Relaxed structures from a DFT study of Ag on Te's site in TeO2 (P41212)

They can include metastable forms and reference structures, such as a clean host or a free molecule. Learned potentials proposed many of the starting structures, and made any amorphous part.

A periodic cell (32 O and 16 Te atoms), relaxed in r2SCAN:
48
Lattice="-9.6885 0 0 0 -9.6885 0 -4.8443 -4.8443 7.7035" pbc="T T T"
Te -9.541 -9.541 0
Te -4.696 -9.541 0
Te -9.541 -4.697 0
Te -4.697 -4.697 0
O -7.952 -6.005 0.506
O -3.108 -6.005 0.506
O -7.952 -1.161 0.506
O -3.108 -1.161 0.506
O -9 -8.421 1.415
O -4.156 -8.421 1.415
O -9 -3.577 1.415
O -4.156 -3.577 1.415
Te -7.41 -7.122 1.925
Te -2.565 -7.122 1.925
Te -7.41 -2.278 1.924
Te -2.565 -2.278 1.925
O -10.962 -10.352 2.441
O -6.117 -10.352 2.441
O -10.962 -5.507 2.441
O -6.117 -5.507 2.441
O -8.54 -11.443 3.335
O -3.696 -11.443 3.335
O -8.54 -6.598 3.335
O -3.696 -6.598 3.335
Te -9.831 -9.831 3.852
Te -4.987 -9.831 3.852
Te -9.831 -4.987 3.852
Te -4.987 -4.987 3.852
O -11.442 -8.538 4.368
O -6.597 -8.538 4.368
O -11.442 -3.694 4.368
O -6.597 -3.694 4.368
O -10.351 -10.961 5.264
O -5.507 -10.961 5.263
O -10.351 -6.117 5.263
O -5.507 -6.117 5.263
Te -11.965 -12.253 5.779
Te -7.121 -12.253 5.779
Te -11.965 -7.408 5.779
Te -7.121 -7.408 5.779
O -13.264 -9 6.289
O -8.42 -9 6.289
O -13.265 -4.156 6.289
O -8.42 -4.156 6.289
O -10.849 -12.796 7.197
O -6.004 -12.796 7.197
O -10.849 -7.952 7.197
O -6.004 -7.952 7.197

A periodic cell (1 Ag, 32 O and 15 Te atoms, charge -1), relaxed in r2SCAN with forces of up to 0.17 eV/Å left:
48
Lattice="-9.6885 0 0 0 -9.6885 0 -4.8443 -4.8443 7.7035" pbc="T T T"
Ag -9.124 -9.123 0
Te -9.551 -4.716 0.015
Te -4.7 -4.699 0
O -7.879 -1.048 0.401
O -3.078 -5.986 0.517
O -3.119 -1.126 0.53
O -8.17 -6.187 0.643
O -4.223 -8.354 1.362
O -8.971 -3.554 1.385
O -4.166 -3.576 1.403
Te -7.427 -2.176 1.846
Te -2.558 -7.155 1.9
Te -2.538 -2.245 1.925
O -9.102 -8.563 1.952
Te -7.493 -7.225 2.079
O -6.097 -10.314 2.434
O -10.833 -5.602 2.398
O -11.05 -10.354 2.502
O -6.161 -5.579 2.463
O -3.727 -11.459 3.326
O -8.534 -11.398 3.29
O -3.631 -6.571 3.325
O -8.469 -6.571 3.567
Te -9.845 -9.827 3.852
Te -4.972 -9.815 3.851
Te -9.818 -4.974 3.851
Te -4.981 -5 3.853
O -11.415 -3.624 4.138
O -6.615 -8.571 4.38
O -11.416 -8.477 4.38
O -6.552 -3.689 4.415
O -10.423 -11.006 5.242
O -5.508 -6.206 5.202
O -5.471 -10.939 5.27
O -10.446 -5.989 5.305
Te -12.069 -12.336 5.625
Te -11.999 -7.402 5.804
Te -7.089 -7.38 5.781
O -3.721 -4.258 5.752
Te -7.02 -12.27 5.856
O -13.2 -9.066 6.34
O -8.422 -9.009 6.302
O -8.399 -4.127 6.32
O -11.033 -13.015 7.061
O -5.971 -7.962 7.176
O -10.831 -7.922 7.188
O -5.892 -12.722 7.302
Te -9.562 -14.397 7.689

A periodic cell (1 Ag, 32 O and 15 Te atoms, charge -1, atomic moments summing to 1.8 μB), relaxed in r2SCAN with forces of up to 0.16 eV/Å left:
48
Lattice="-9.6885 0 0 0 -9.6885 0 -4.8443 -4.8443 7.7035" pbc="T T T"
Te -9.541 -4.744 0.013
Te -4.683 -4.683 0
O -7.892 -1.183 0.403
O -3.079 -5.958 0.534
O -3.133 -1.118 0.522
O -8.172 -6.196 0.665
O -4.237 -8.334 1.357
O -8.969 -3.609 1.406
O -4.157 -3.551 1.404
Te -2.556 -7.143 1.906
Te -7.422 -2.242 1.859
Te -2.531 -2.233 1.909
O -8.98 -8.596 2.012
Te -7.481 -7.225 2.098
O -11.037 -10.303 2.436
O -6.094 -10.339 2.44
O -10.812 -5.616 2.399
O -6.105 -5.629 2.504
O -8.575 -11.395 3.261
O -3.685 -11.448 3.344
O -3.6 -6.547 3.357
O -8.431 -6.547 3.592
Te -9.836 -9.813 3.796
Te -4.978 -9.822 3.853
Te -9.806 -4.963 3.851
Te -4.97 -4.992 3.908
O -11.389 -3.587 4.112
O -11.392 -8.444 4.348
O -6.604 -8.529 4.361
O -6.551 -3.73 4.444
O -10.472 -10.949 5.201
O -5.495 -10.939 5.266
O -5.459 -6.193 5.269
O -10.459 -5.969 5.304
Te -12.068 -12.323 5.605
O -3.753 -4.135 5.69
Te -7.088 -12.266 5.844
Te -11.987 -7.4 5.8
Te -7.079 -7.375 5.796
O -13.18 -9.081 6.346
O -8.396 -9.001 6.3
O -8.455 -4.125 6.298
O -11.041 -13.016 7.038
O -5.964 -7.977 7.183
O -10.802 -7.923 7.171
O -6.029 -12.736 7.3
Te -9.59 -14.385 7.691
Ag -14.099 -14.099 7.703

A periodic cell (1 Ag, 32 O and 15 Te atoms, charge +1), relaxed in r2SCAN with forces of up to 0.14 eV/Å left:
48
Lattice="-9.6885 0 0 0 -9.6885 0 -4.8443 -4.8443 7.7035" pbc="T T T"
Ag -9.282 -9.28 0.008
Te -9.509 -4.737 0.006
O -7.871 -1.148 0.338
O -3.079 -5.914 0.514
O -3.292 -1.233 0.483
O -8.106 -6.21 0.747
O -4.234 -8.289 1.364
O -8.96 -3.562 1.385
O -4.267 -3.645 1.459
Te -7.454 -2.181 1.829
Te -2.564 -7.06 1.905
Te -2.672 -2.348 1.868
O -9.086 -8.782 2.223
Te -7.391 -7.173 2.183
O -1.494 -10.344 2.303
O -6.117 -10.326 2.413
O -10.785 -5.606 2.378
O -6.022 -5.672 2.585
O -3.75 -11.502 3.341
O -8.617 -11.288 3.263
O -3.536 -6.357 3.43
Te -9.955 -9.851 3.584
O -8.422 -6.532 3.619
Te -5.008 -9.854 3.851
Te -9.799 -4.953 3.852
Te -4.992 -5.095 4.115
O -11.388 -3.587 4.089
O -11.184 -8.383 4.272
O -6.648 -8.584 4.36
O -6.444 -3.766 4.448
O -10.518 -10.866 5.116
O -5.485 -10.958 5.293
O -10.447 -5.942 5.327
O -5.495 -6.324 5.394
Te -12.036 -12.251 5.527
O -3.937 -4.237 5.517
Te -7.183 -7.507 5.833
Te -11.902 -7.409 5.796
Te -7.027 -12.297 5.88
O -8.487 -9.106 6.235
O -13.131 -9.079 6.339
O -8.409 -4.115 6.322
O -11.06 -12.952 6.959
O -6.071 -8.131 7.218
O -10.76 -7.922 7.189
O -5.99 -12.714 7.371
Te -9.584 -14.357 7.698
Te -9.585 -9.586 7.698

A periodic cell (1 Ag, 32 O and 15 Te atoms, charge -2, atomic moments summing to 0.9 μB), relaxed in r2SCAN with forces of up to 0.16 eV/Å left:
48
Lattice="-9.6885 0 0 0 -9.6885 0 -4.8443 -4.8443 7.7035" pbc="T T T"
Te -9.557 -4.734 0.013
O -7.905 -1.173 0.439
O -3.082 -5.977 0.516
O -3.087 -1.094 0.521
O -8.165 -6.158 0.607
O -4.217 -8.357 1.351
O -8.985 -3.607 1.412
O -4.139 -3.545 1.381
Te -2.548 -7.159 1.887
Te -7.42 -2.249 1.876
Te -2.518 -2.215 1.918
O -9.11 -8.437 1.962
Te -7.558 -7.255 2.047
O -6.117 -10.318 2.443
O -10.823 -5.601 2.4
O -6.128 -5.533 2.404
O -11.036 -10.331 2.526
O -8.558 -11.432 3.288
O -3.728 -11.444 3.304
O -3.628 -6.574 3.304
O -8.405 -6.501 3.576
Te -4.982 -9.817 3.848
Te -9.804 -4.951 3.848
Te -4.989 -4.973 3.801
Te -9.825 -9.828 3.894
O -11.362 -3.562 4.119
O -6.613 -8.568 4.396
O -11.429 -8.47 4.392
O -6.596 -3.711 4.41
O -5.491 -6.191 5.165
O -10.383 -10.969 5.29
O -5.482 -10.956 5.252
O -10.451 -5.978 5.292
Te -12.108 -12.394 5.646
O -3.614 -4.249 5.735
Te -7.105 -12.255 5.815
Te -12.011 -7.385 5.806
Te -7.068 -7.351 5.777
O -13.215 -9.052 6.341
O -8.403 -8.97 6.318
O -8.467 -4.13 6.282
O -11.017 -13.005 7.088
O -10.835 -7.918 7.182
O -5.95 -7.922 7.177
O -6.035 -12.74 7.258
Te -9.59 -14.391 7.683
Ag -14.069 -14.055 7.701
Te -9.538 -9.528 7.701

A periodic cell (1 Ag, 32 O and 15 Te atoms, atomic moments summing to 0.9 μB), relaxed in r2SCAN with forces of up to 0.14 eV/Å left:
48
Lattice="-9.6885 0 0 0 -9.6885 0 -4.8443 -4.8443 7.7035" pbc="T T T"
Ag -9.219 -9.218 0.005
Te -9.539 -4.733 0.003
O -7.882 -1.094 0.358
O -3.093 -5.967 0.53
O -3.193 -1.169 0.516
O -8.144 -6.2 0.684
O -4.25 -8.333 1.378
O -8.965 -3.562 1.37
O -4.219 -3.601 1.425
Te -7.45 -2.181 1.828
Te -2.568 -7.129 1.916
Te -2.595 -2.294 1.901
O -9.085 -8.727 2.034
Te -7.428 -7.182 2.129
O -11.096 -10.351 2.395
O -6.103 -10.338 2.423
O -10.824 -5.614 2.389
O -6.105 -5.672 2.549
O -3.724 -11.484 3.347
O -8.576 -11.361 3.264
O -3.594 -6.52 3.39
O -8.478 -6.588 3.583
Te -9.875 -9.812 3.692
Te -4.993 -9.838 3.853
Te -9.823 -4.979 3.853
Te -4.967 -5.025 4.007
O -11.434 -3.636 4.123
O -11.361 -8.436 4.313
O -6.634 -8.564 4.358
O -6.519 -3.73 4.443
O -10.521 -10.945 5.152
O -5.496 -10.945 5.284
O -5.504 -6.244 5.308
O -10.456 -5.981 5.319
Te -12.032 -12.278 5.577
O -3.877 -4.234 5.681
Te -11.972 -7.41 5.788
Te -7.133 -7.434 5.803
Te -7.026 -12.295 5.88
O -13.177 -9.093 6.327
O -8.442 -9.061 6.274
O -8.406 -4.121 6.337
O -11.045 -12.988 7.022
O -6.01 -8.034 7.189
O -10.811 -7.938 7.173
O -5.938 -12.726 7.35
Te -9.579 -14.384 7.702
Te -9.561 -9.562 7.7

A periodic cell (1 Ag, 32 O and 15 Te atoms, charge -3), relaxed in r2SCAN with forces of up to 0.25 eV/Å left:
48
Lattice="-9.6885 0 0 0 -9.6885 0 -4.8443 -4.8443 7.7035" pbc="T T T"
Te -9.526 -4.761 0.017
Te -4.669 -4.682 0.009
Ag -0.089 -0.094 0.029
O -7.846 -1.306 0.423
O -3.07 -5.954 0.535
O -3.038 -1.081 0.522
O -8.102 -6.11 0.561
O -4.19 -8.36 1.357
O -8.967 -3.647 1.431
O -4.106 -3.515 1.372
O -9.068 -8.418 1.837
Te -2.516 -7.156 1.886
Te -7.385 -2.315 1.89
Te -2.495 -2.206 1.929
Te -7.605 -7.301 1.995
O -10.801 -5.593 2.405
O -6.049 -5.454 2.393
O -11.024 -10.308 2.538
O -6.106 -10.318 2.452
O -8.567 -11.444 3.251
O -3.716 -11.439 3.304
O -3.595 -6.566 3.304
O -8.377 -6.472 3.55
Te -4.969 -4.941 3.823
Te -9.783 -9.815 3.897
Te -4.975 -9.818 3.861
Te -9.783 -4.939 3.86
O -11.35 -3.573 4.177
O -6.601 -8.573 4.409
O -11.4 -8.459 4.407
O -6.601 -3.738 4.445
O -5.462 -6.199 5.163
O -5.473 -10.961 5.26
O -10.289 -10.917 5.309
O -10.424 -5.98 5.306
Te -12.16 -12.455 5.723
Te -7.158 -12.249 5.816
Te -11.991 -7.373 5.824
Te -7.051 -7.348 5.785
O -13.319 -4.192 5.896
O -13.209 -9.04 6.34
O -8.358 -8.955 6.341
O -8.511 -4.13 6.263
O -10.976 -12.976 7.154
O -10.799 -7.94 7.174
O -5.923 -7.896 7.188
O -6.159 -12.731 7.279
Te -9.608 -14.377 7.693

A periodic cell (1 Ag, 32 O and 15 Te atoms, charge -3), relaxed in r2SCAN with forces of up to 0.12 eV/Å left:
48
Lattice="-9.6885 0 0 0 -9.6885 0 -4.8443 -4.8443 7.7035" pbc="T T T"
Te -9.499 -4.749 0.001
O -7.825 -1.318 0.409
O -8.114 -6.127 0.534
O -3.048 -5.927 0.539
O -2.984 -1.039 0.521
O -4.182 -8.33 1.343
O -8.929 -3.66 1.436
O -4.088 -3.482 1.351
O -9.064 -8.429 1.797
Te -2.493 -7.14 1.874
Te -7.364 -2.311 1.882
Te -2.457 -2.181 1.92
Te -7.603 -7.314 1.971
O -6.083 -10.303 2.442
O -10.775 -5.58 2.387
O -6.014 -5.423 2.363
O -10.985 -10.303 2.532
O -8.546 -11.434 3.245
O -3.683 -11.419 3.294
O -3.565 -6.536 3.3
O -8.364 -6.475 3.524
Te -4.941 -9.8 3.84
Te -9.753 -4.924 3.839
Te -4.94 -4.915 3.785
Te -9.748 -9.797 3.893
O -11.297 -3.519 4.158
O -6.56 -8.537 4.387
O -11.368 -8.415 4.378
O -6.574 -3.709 4.435
O -5.446 -6.151 5.149
O -5.445 -10.937 5.243
O -10.263 -10.863 5.32
O -10.417 -5.937 5.293
Te -12.141 -12.453 5.712
Te -7.137 -12.221 5.803
Te -11.969 -7.349 5.81
Te -7.012 -7.313 5.763
O -13.244 -4.237 5.883
O -8.485 -4.102 6.248
O -13.158 -9.041 6.342
O -8.307 -8.949 6.332
O -10.947 -12.96 7.147
O -10.752 -7.907 7.139
O -5.868 -7.838 7.162
O -6.142 -12.686 7.273
Te -9.579 -14.357 7.681
Te -9.485 -9.5 7.691
Ag -4.985 -5.008 7.687

A periodic cell (64 O and 32 Te atoms), relaxed in r2SCAN:
96
Lattice="0 9.6885 -7.7035 9.6885 0 -7.7035 -9.6885 0 -7.7035" pbc="T T T"
O -1.271 9.011 -20.671
O 1.155 7.94 -19.764
Te -0.145 9.545 -19.259
O -1.746 6.006 -18.755
O -0.68 8.424 -17.844
O 4.164 8.424 -17.845
Te -2.279 7.123 -17.334
Te 2.565 7.123 -17.334
O -3.57 5.516 -16.821
O 1.274 5.516 -16.821
O -1.149 6.589 -15.925
O 3.695 6.589 -15.925
Te -4.699 4.989 -15.408
Te 0.146 4.989 -15.408
O -3.102 3.689 -14.891
O 1.743 3.689 -14.891
O -7.946 8.533 -14.891
O -3.102 8.533 -14.891
O 1.743 8.533 -14.891
O 6.587 8.533 -14.891
O 0.674 1.268 -13.991
O -4.171 6.112 -13.991
O 0.674 6.112 -13.991
O 5.518 6.112 -13.991
Te -2.566 2.564 -13.478
Te 2.278 2.564 -13.478
Te -7.411 7.409 -13.478
Te -2.567 7.409 -13.478
Te 2.278 7.409 -13.478
Te 7.122 7.409 -13.478
O -6.115 4.167 -12.967
O -1.271 4.167 -12.967
O 3.574 4.167 -12.967
O -6.115 9.011 -12.967
O -1.271 9.011 -12.967
O 3.574 9.011 -12.967
O -3.689 3.095 -12.061
O 1.155 3.095 -12.061
O 6 3.095 -12.061
O -3.689 7.94 -12.061
O 1.155 7.939 -12.061
O 6 7.939 -12.061
Te -4.989 4.701 -11.556
Te -0.145 4.701 -11.556
Te 4.7 4.701 -11.556
Te -4.989 9.545 -11.556
Te -0.145 9.545 -11.556
Te 4.699 9.545 -11.556
O -6.591 1.162 -11.052
O -1.746 1.161 -11.052
O 3.098 1.162 -11.052
O -6.591 6.006 -11.051
O -1.746 6.006 -11.052
O 3.098 6.006 -11.051
O -5.524 3.58 -10.141
O -0.68 3.58 -10.141
O 4.165 3.58 -10.141
O 9.009 3.58 -10.141
O -0.68 8.424 -10.141
O 4.164 8.424 -10.141
Te -7.123 2.279 -9.631
Te -2.279 2.279 -9.631
Te 2.565 2.279 -9.631
Te 7.41 2.279 -9.631
Te -2.279 7.123 -9.631
Te 2.565 7.123 -9.631
O -8.414 0.671 -9.118
O -3.57 0.671 -9.118
O 1.274 0.671 -9.118
O 6.119 0.671 -9.118
O -3.57 5.516 -9.118
O 1.274 5.515 -9.118
O -5.993 1.745 -8.222
O -1.149 1.745 -8.222
O 3.696 1.745 -8.222
O 8.54 1.745 -8.222
O -1.149 6.589 -8.222
O 3.696 6.589 -8.222
Te -9.543 0.144 -7.704
Te -4.698 0.145 -7.704
Te 0.146 0.144 -7.704
Te 4.99 0.144 -7.704
Te -4.698 4.989 -7.704
Te 0.146 4.989 -7.704
O -3.102 3.689 -7.187
O 1.743 3.689 -7.187
O -4.171 1.268 -6.287
O 0.674 1.268 -6.287
O 5.518 1.268 -6.287
O 0.674 6.112 -6.287
Te -2.567 2.564 -5.775
Te 2.278 2.564 -5.775
O -1.271 4.167 -5.264
O 1.155 3.095 -4.357
Te -0.145 4.7 -3.853
O -1.746 1.162 -3.348

A periodic cell (1 Ag, 64 O and 31 Te atoms, charge -1), relaxed in r2SCAN:
96
Lattice="0 9.6885 -7.7035 9.6885 0 -7.7035 -9.6885 0 -7.7035" pbc="T T T"
O -1.364 9 -20.626
O 1.14 8.029 -19.83
Te -0.168 9.589 -19.305
Te 4.692 9.554 -19.25
O -1.714 5.988 -18.742
O -0.715 8.419 -17.86
O 4.135 8.432 -17.851
Te -2.241 7.146 -17.337
Te 2.536 7.095 -17.319
O -3.544 5.5 -16.804
O 1.312 5.458 -16.741
O -1.121 6.621 -15.913
O 3.692 6.602 -15.919
O -1.038 1.805 -15.814
Te -4.69 5 -15.407
Te 0.111 4.961 -15.371
O -7.886 8.652 -15.001
O -3.097 3.685 -14.859
O 1.723 8.497 -14.885
O 6.567 8.509 -14.874
O -3.07 8.567 -14.901
O 1.513 3.489 -14.786
O -4.191 6.144 -14.008
O 0.687 6.066 -13.957
O 5.503 6.087 -13.994
Te -7.446 7.526 -13.564
O 0.557 1.131 -13.452
Te -2.561 2.543 -13.462
Te -2.545 7.448 -13.476
Te 2.298 7.376 -13.486
Te 7.133 7.397 -13.467
Te 2.139 2.448 -13.335
O 3.559 4.134 -12.968
O -6.116 4.16 -12.971
O -1.273 8.975 -12.953
O 3.629 8.962 -13.032
O -6.115 9.062 -12.98
O -1.221 4.115 -12.943
O -3.684 3.101 -12.053
O 5.995 3.062 -12.064
O -3.704 7.975 -12.072
O 1.214 7.927 -12.045
O 5.978 7.865 -12.048
O 1.206 3.173 -11.864
Te 4.679 4.685 -11.578
Te 4.731 9.518 -11.603
Te -5.006 4.681 -11.533
Te -0.173 4.733 -11.508
Te -0.102 9.523 -11.508
O -1.764 1.216 -11.065
O -1.826 5.982 -11.063
O 3.1 6.009 -11.058
O 3.073 1.173 -11.042
O -6.628 5.998 -11.047
O -0.691 8.328 -10.186
O 4.113 8.472 -10.167
O -5.558 3.562 -10.142
O -0.729 3.632 -10.078
O 4.158 3.576 -10.139
O 9.059 3.577 -10.13
Te -7.242 2.141 -9.775
Te -2.314 2.301 -9.624
Te 2.569 2.3 -9.608
Te -2.294 7.136 -9.644
Te 2.542 7.13 -9.648
Te 7.524 2.246 -9.547
O -3.623 0.689 -9.152
O 1.286 0.67 -9.093
O 6.18 0.671 -9.072
O -3.604 5.505 -9.117
O 1.252 5.513 -9.137
O -6.201 1.514 -8.326
O 3.685 6.595 -8.252
O -1.192 1.726 -8.225
O 3.721 1.744 -8.224
O -1.181 6.568 -8.237
Te -4.729 0.112 -7.739
Te 0.14 0.141 -7.704
Te 5.006 0.131 -7.697
Ag -9.177 0.513 -7.704
Te -4.719 4.972 -7.704
Te 0.13 5.007 -7.71
O -3.089 3.693 -7.191
O 1.741 3.721 -7.183
O -4.232 1.313 -6.368
O 0.669 1.287 -6.313
O 5.512 1.252 -6.269
O 0.669 6.181 -6.335
Te -2.596 2.538 -5.79
Te 2.298 2.57 -5.799
O -1.259 4.138 -5.259
O 1.169 3.073 -4.366
Te -0.136 4.694 -3.86
O 3.171 1.209 -3.544
O -1.662 1.144 -3.282
O 1.129 0.558 -1.957

A periodic cell (1 Ag, 64 O and 31 Te atoms, charge +1), relaxed in r2SCAN with forces of up to 0.12 eV/Å left:
96
Lattice="0 9.6885 -7.7035 9.6885 0 -7.7035 -9.6885 0 -7.7035" pbc="T T T"
O -1.516 8.953 -20.722
O 1.078 8.082 -19.784
Te -0.274 9.488 -19.474
Te 4.649 9.562 -19.237
O -1.679 6.016 -18.742
O -0.653 8.575 -17.884
O 4.087 8.444 -17.842
Te 2.538 7.044 -17.261
Te -2.259 7.094 -17.315
O -3.508 5.543 -16.794
O 1.38 5.396 -16.648
O -1.054 6.667 -15.95
O -1.151 1.797 -15.803
O 3.708 6.598 -15.85
Te 4.909 4.901 -15.399
Te -4.675 5.017 -15.385
Te 0.136 4.972 -15.286
O -7.893 8.531 -14.991
O -3.088 3.739 -14.857
O 6.444 8.354 -14.911
O 1.768 8.539 -14.888
O -3.014 8.644 -14.832
O 1.463 3.478 -14.657
O -4.153 6.185 -13.995
O 5.424 5.977 -13.943
O 0.682 6.134 -13.901
Te -2.546 2.554 -13.493
Te 7.031 7.262 -13.5
Te -7.457 7.497 -13.534
Te -2.566 7.454 -13.456
Te 2.309 7.484 -13.439
Te 2.242 2.583 -13.19
O 3.676 8.988 -13.066
O 0.562 0.934 -12.993
O -6.08 4.18 -12.974
O -6.141 9.05 -12.969
O -1.199 4.131 -12.913
O 3.539 4.117 -12.943
O -1.131 8.988 -12.899
O -3.675 3.075 -12.062
O 5.95 3.099 -12.108
O 5.919 7.766 -12.048
O -3.677 8.013 -12.044
O 1.285 8.186 -11.963
O 1.253 3.305 -11.774
Te 4.791 9.484 -11.609
Te -4.977 4.679 -11.544
Te 4.685 4.719 -11.534
Te -0.207 4.804 -11.467
Te -0.172 9.437 -11.325
O -1.488 1.262 -11.118
O 3.08 1.267 -11.043
O -6.592 5.94 -10.972
O -1.93 5.922 -11.041
O 3.081 6.013 -11.027
O 4.134 8.478 -10.167
O -5.573 3.522 -10.14
O 4.193 3.624 -10.1
O 9.042 3.559 -10.105
O -0.734 8.177 -10.101
O -0.706 3.674 -10.023
Te -7.12 2.226 -9.873
Te 7.495 2.231 -9.553
Te -2.199 2.293 -9.648
Te 2.562 2.336 -9.563
Te -2.413 7.051 -9.594
Te 2.552 7.137 -9.592
O -3.563 0.678 -9.183
O 6.179 0.61 -9.124
O 1.291 0.719 -9.111
O -3.704 5.428 -9.14
O 1.239 5.577 -9.058
O -6.218 1.446 -8.414
O -1.142 1.754 -8.2
O 3.747 1.772 -8.216
O -1.319 6.459 -8.184
O 3.735 6.6 -8.225
Te -4.712 0.128 -7.789
Te 5.003 0.12 -7.729
Te 0.173 0.165 -7.696
Ag -9.325 0.362 -7.703
Te 0.118 5.002 -7.651
O -3.084 3.703 -7.237
O 1.756 3.735 -7.149
O -4.296 1.383 -6.434
O 5.593 1.229 -6.32
O 0.71 1.271 -6.264
O 0.611 6.173 -6.255
Te -2.641 2.534 -5.819
Te 2.325 2.55 -5.805
O -1.244 4.083 -5.242
O 1.243 3.055 -4.326
Te -0.126 4.644 -3.845
O 3.266 1.226 -3.592
O -1.596 1.098 -3.307
O 0.917 0.542 -2.282

A periodic cell (1 Ag, 64 O and 31 Te atoms, charge -2, atomic moments summing to 0.9 μB), relaxed in r2SCAN with forces of up to 0.12 eV/Å left:
96
Lattice="0 9.6885 -7.7035 9.6885 0 -7.7035 -9.6885 0 -7.7035" pbc="T T T"
O -1.335 9.008 -20.648
O 1.121 7.968 -19.825
Te 4.666 9.534 -19.266
Te -0.142 9.559 -19.303
O -1.718 5.964 -18.737
O -0.728 8.39 -17.867
O 4.113 8.417 -17.86
Te -2.247 7.135 -17.338
Te 2.522 7.075 -17.322
O 1.288 5.448 -16.75
O -3.546 5.476 -16.8
O -1.135 6.617 -15.91
O 3.678 6.591 -15.915
O -1.193 1.758 -15.832
Te 0.106 4.935 -15.367
Te -4.699 4.988 -15.408
O -7.93 8.494 -14.984
O 1.716 8.488 -14.879
O 6.567 8.516 -14.884
O -3.071 8.551 -14.905
O 1.506 3.507 -14.813
O -3.101 3.695 -14.847
O -4.212 6.14 -14.015
O 0.679 6.054 -13.96
O 5.529 6.091 -14.01
Te -2.547 2.534 -13.476
Te -7.44 7.431 -13.541
Te -2.552 7.44 -13.477
Te 2.286 7.366 -13.476
Te 7.14 7.401 -13.478
O 0.558 1.217 -13.439
Te 2.083 2.414 -13.367
O 3.596 4.196 -13.014
O -6.148 9.031 -12.986
O 3.624 8.964 -13.021
O -6.117 4.12 -12.944
O -1.205 4.105 -12.947
O -1.297 8.959 -12.948
O -3.665 3.09 -12.056
O 5.978 3.058 -12.077
O 1.197 7.92 -12.05
O 5.992 7.862 -12.055
O -3.724 7.968 -12.078
O 1.258 3.243 -11.867
Te 4.667 4.702 -11.595
Te 4.731 9.532 -11.602
Te -4.985 4.665 -11.517
Te -0.155 4.729 -11.511
Te -0.128 9.546 -11.512
O -6.446 1.257 -11.246
O -1.768 1.195 -11.062
O 3.041 1.161 -11.05
O -1.825 5.99 -11.057
O 3.093 6.023 -11.056
O -6.629 5.977 -11.036
O 4.122 3.571 -10.168
O -0.68 8.353 -10.167
O 4.106 8.483 -10.166
O 9.033 3.541 -10.125
O -5.492 3.593 -10.098
O -0.723 3.622 -10.092
Te -7.273 2.081 -9.746
Te 7.432 2.249 -9.572
Te -2.32 2.284 -9.636
Te 2.56 2.301 -9.625
Te -2.287 7.139 -9.634
Te 2.536 7.141 -9.637
O -3.632 0.677 -9.152
O 6.104 0.641 -9.122
O 1.277 0.653 -9.091
O -3.596 5.526 -9.103
O 1.258 5.506 -9.112
O -6.182 1.502 -8.301
O 3.698 6.588 -8.265
O -1.198 1.715 -8.233
O 3.71 1.743 -8.236
O -1.171 6.565 -8.229
Te -4.752 0.104 -7.746
Te 0.132 0.129 -7.705
Te 4.976 0.124 -7.708
Ag -9.352 0.336 -7.705
Te -4.725 4.962 -7.705
Te 0.125 4.974 -7.701
O -3.097 3.676 -7.197
O 1.744 3.708 -7.173
O -4.239 1.286 -6.362
O 0.655 1.274 -6.318
O 5.508 1.255 -6.297
O 0.642 6.102 -6.287
Te -2.612 2.52 -5.791
Te 2.302 2.557 -5.784
O -1.271 4.111 -5.252
O 1.162 3.038 -4.359
Te -0.153 4.664 -3.847
O -1.718 1.121 -3.288
O 1.218 0.556 -1.972

A periodic cell (1 Ag, 64 O and 31 Te atoms, atomic moments summing to 0.8 μB), relaxed in r2SCAN:
96
Lattice="0 9.6885 -7.7035 9.6885 0 -7.7035 -9.6885 0 -7.7035" pbc="T T T"
O -1.414 8.991 -20.685
O 1.136 8.082 -19.839
Te -0.173 9.586 -19.434
Te 4.679 9.562 -19.258
O -1.688 6.006 -18.757
O 4.112 8.447 -17.861
O -0.713 8.491 -17.918
Te -2.205 7.161 -17.354
Te 2.54 7.082 -17.303
O -3.514 5.535 -16.808
O 1.365 5.427 -16.694
O -1.05 6.666 -15.951
O 3.715 6.615 -15.904
O -1.079 1.812 -15.791
Ag 0.456 0.459 -15.404
Te -4.663 5.028 -15.407
Te 0.123 4.986 -15.339
O -7.879 8.611 -15.022
O -3.084 3.708 -14.868
O 6.527 8.449 -14.898
O 1.742 8.52 -14.888
O -3.024 8.636 -14.867
O 1.473 3.459 -14.73
O 5.475 6.051 -13.976
O -4.158 6.176 -14.006
O 0.695 6.095 -13.925
Te -7.437 7.521 -13.578
Te -2.553 2.559 -13.475
Te 2.313 7.433 -13.466
Te 7.107 7.355 -13.484
Te -2.527 7.485 -13.46
O 0.554 0.988 -13.336
Te 2.202 2.509 -13.277
O 3.663 8.979 -13.059
O 3.539 4.111 -12.953
O -6.105 4.175 -12.981
O -6.109 9.063 -12.999
O -1.224 4.133 -12.926
O -1.206 8.978 -12.897
O -3.69 3.1 -12.063
O 5.98 3.071 -12.086
O -3.687 8.001 -12.059
O 5.97 7.838 -12.048
O 1.268 8.037 -11.995
O 1.205 3.197 -11.839
Te 4.682 4.691 -11.56
Te 4.765 9.511 -11.614
Te -4.998 4.683 -11.549
Te -0.18 4.769 -11.497
Te -0.103 9.522 -11.386
O 3.065 1.213 -11.06
O -1.644 1.274 -11.119
O -1.848 5.978 -11.065
O -6.619 5.985 -11.028
O 3.101 6.001 -11.048
O -5.578 3.544 -10.157
O 4.13 8.469 -10.183
O 4.174 3.587 -10.128
O 9.059 3.584 -10.111
O -0.713 3.67 -10.051
O -0.697 8.284 -10.13
Te -7.187 2.198 -9.828
Te -2.254 2.315 -9.644
Te 2.564 2.312 -9.597
Te -2.329 7.114 -9.627
Te 2.556 7.138 -9.637
Te 7.518 2.252 -9.531
O -3.591 0.695 -9.186
O 1.283 0.687 -9.112
O 6.192 0.658 -9.091
O -3.632 5.478 -9.136
O 1.248 5.545 -9.113
O -6.227 1.476 -8.378
O -1.166 1.744 -8.225
O 3.729 1.748 -8.231
O -1.235 6.532 -8.214
O 3.706 6.609 -8.243
Te -4.702 0.123 -7.774
Te 5.011 0.13 -7.714
Te 0.153 0.152 -7.705
Te -4.734 4.955 -7.707
Te 0.13 5.012 -7.693
O -3.074 3.712 -7.211
O 1.746 3.728 -7.177
O -4.261 1.362 -6.416
O 5.545 1.246 -6.293
O 0.687 1.282 -6.297
O 0.659 6.192 -6.315
Te -2.608 2.541 -5.809
Te 2.311 2.566 -5.809
O -1.246 4.115 -5.249
O 1.208 3.064 -4.349
Te -0.127 4.68 -3.854
O 3.194 1.208 -3.565
O -1.609 1.142 -3.271
O 0.992 0.561 -2.059
